Simulation summary

PET-OMat-S (machine-learned potential) gives In2Ga3As3Bi2 [R3m] (remark: without LO-TO splitting) a maximum zone-center phonon frequency (no LO-TO splitting) of 234 cm^-1.
PET-OMAD-S (machine-learned potential) gives molybdenum monoarsenide [P6̄m2] (remark: without LO-TO splitting) a maximum zone-center phonon frequency (no LO-TO splitting) of 288 cm^-1.
r2SCAN predicts that InLuNb₂O₈ [Cm] (remark: without LO-TO splitting) has a maximum zone-center phonon frequency (no LO-TO splitting) of 879 cm^-1.
HSE06 predicts that Sb2GaP3 [R3] (remark: without LO-TO splitting) has a maximum zone-center phonon frequency (no LO-TO splitting) of 310 cm^-1.
HSE06+D3 gives Bi₂OS₂ [P4/nmm] (under biaxial strain of +3% in the (001) plane, other dimensions fixed) (remark: without LO-TO splitting) a maximum zone-center phonon frequency (no LO-TO splitting) of 471 cm^-1.
PBEsol gives AlCoSi [P2₁/m] (under an applied pressure of 9 GPa) (remark: without LO-TO splitting) a maximum zone-center phonon frequency (no LO-TO splitting) of 498 cm^-1.
r2SCAN gives mercury(II) molybdate [C2/c] (under biaxial strain of +2.4% in the (100) plane, other dimensions fixed) (remark: without LO-TO splitting) a maximum zone-center phonon frequency (no LO-TO splitting) of 935 cm^-1.
PBEsol predicts that niobium diarsenide [C2/m] (+1.5% (100) biaxial strain) (remark: without LO-TO splitting) has a maximum zone-center phonon frequency (no LO-TO splitting) of 287 cm^-1. In experiments on unstrained NbAs2 (monoclinic, C2/m), the highest zone-centre phonon is 300 cm⁻¹ (single crystal, 10 K, polarized Raman scattering).
PET-MAD-S 1.6 (machine-learned potential) predicts that ordered AgIn₀.₅Ga₀.₅SeTe [C2] (remark: without LO-TO splitting) has a maximum zone-center phonon frequency (no LO-TO splitting) of 218 cm^-1.
PET-MAD-S 1.6 (machine-learned potential) predicts that AgCuHgS₄Sn [I4̄] (+0.75% (001) biaxial strain) (remark: without LO-TO splitting) has a maximum zone-center phonon frequency (no LO-TO splitting) of 315 cm^-1.
PBEsol gives BaFLaS₂ [P4/nmm] (+1% (100) biaxial strain) (remark: without LO-TO splitting) a maximum zone-center phonon frequency (no LO-TO splitting) of 361 cm^-1.
PBEsol gives Zn3WN4 [I-42m] (remark: without LO-TO splitting) a maximum zone-center phonon frequency (no LO-TO splitting) of 873 cm^-1.
rVV10 gives niobium disulphide [R3̄m] (under an applied pressure of 0.5 GPa) (remark: without LO-TO splitting) a maximum zone-center phonon frequency (no LO-TO splitting) of 378 cm^-1. Experiment gives NbS2 (3-layer polytype, R3m) at ambient pressure a highest zone-centre phonon of 450 cm⁻¹ (Raman spectroscopy).
r2SCAN predicts that sodium azide [I4/mcm] (remark: without LO-TO splitting) has a maximum zone-center phonon frequency (no LO-TO splitting) of 2127 cm^-1.
r²SCAN+D3(BJ) predicts that HfS₂Se₂Sn [Cm] (remark: without LO-TO splitting) has a maximum zone-center phonon frequency (no LO-TO splitting) of 309 cm^-1.
PBEsol gives sphalerite (zinc sulphide) (+4.5% shear, axes [110] and [001]) (remark: without LO-TO splitting) a maximum zone-center phonon frequency (no LO-TO splitting) of 283 cm^-1. Measurements on unstrained ZnS (F-43m) find a highest zone-centre phonon of 277 cm⁻¹ (Raman scattering at room temperature).
PBEsol predicts that Ca2CuO3 [Immm] (remark: without LO-TO splitting) has a maximum zone-center phonon frequency (no LO-TO splitting) of 655 cm^-1. Measurements on Ca2CuO3 (Immm) find a highest zone-centre phonon of 670 cm⁻¹ (powder, FTIR transmission).
PET-OMAD-S (machine-learned potential) gives BCCs [P6̄m2] (remark: without LO-TO splitting) a maximum zone-center phonon frequency (no LO-TO splitting) of 745 cm^-1.
SevenNet-l3i5 (machine-learned potential) gives CuGaSe2 [P-4m2] (remark: without LO-TO splitting) a maximum zone-center phonon frequency (no LO-TO splitting) of 242 cm^-1. Experimentally, CuGaSe2 (I-42d) has a highest zone-centre phonon of 257 cm⁻¹ (polarised infrared reflectivity).
optB88-vdW predicts that Lu2AsBi [R-3m] (remark: without LO-TO splitting) has a maximum zone-center phonon frequency (no LO-TO splitting) of 168 cm^-1.
HSE06 gives Cr₃Ga [Fm3̄m] (remark: without LO-TO splitting) a maximum zone-center phonon frequency (no LO-TO splitting) of 235 cm^-1.
SevenNet-l3i5 (machine-learned potential) gives PbSnSeS [Pmm2] (remark: without LO-TO splitting) a maximum zone-center phonon frequency (no LO-TO splitting) of 197 cm^-1.
r2SCAN gives Mg2CdZnTe4 [Cm] (-1.5% uniaxial strain along [010]) (remark: without LO-TO splitting) a maximum zone-center phonon frequency (no LO-TO splitting) of 270 cm^-1.
PBEsol predicts that hafnium germanate [I4̄m2] (remark: without LO-TO splitting) has a maximum zone-center phonon frequency (no LO-TO splitting) of 733 cm^-1.
HISS gives dirubidium tetrachlorochromate [I4/mmm] (remark: without LO-TO splitting) a maximum zone-center phonon frequency (no LO-TO splitting) of 290 cm^-1.
PBEsol gives Zr2AgAuZn2 [P-6m2] (remark: without LO-TO splitting) a maximum zone-center phonon frequency (no LO-TO splitting) of 229 cm^-1.
r2SCAN gives C15 Cr₂Ti (uniaxial [111] strain of +0.5%) (remark: without LO-TO splitting) a maximum zone-center phonon frequency (no LO-TO splitting) of 409 cm^-1.
PET-OMAD-S (machine-learned potential) predicts that Hg₂MgS₃ [Immm] (remark: without LO-TO splitting) has a maximum zone-center phonon frequency (no LO-TO splitting) of 259 cm^-1.
PBEsol predicts that BaCaHf2O6 [Imm2] (on the lattice of SrCaHf2O6) (remark: without LO-TO splitting) has a maximum zone-center phonon frequency (no LO-TO splitting) of 826 cm^-1.
r2SCAN predicts that Al₃VZr₂ [R3̄m] (uniaxial [0001] strain of +2.4%) (remark: without LO-TO splitting) has a maximum zone-center phonon frequency (no LO-TO splitting) of 464 cm^-1.
BEEF-vdW gives MoAs2 [P-6m2] (remark: without LO-TO splitting) a maximum zone-center phonon frequency (no LO-TO splitting) of 296 cm^-1.
r2SCAN gives Ti2Si [I4/mcm] (remark: without LO-TO splitting) a maximum zone-center phonon frequency (no LO-TO splitting) of 453 cm^-1.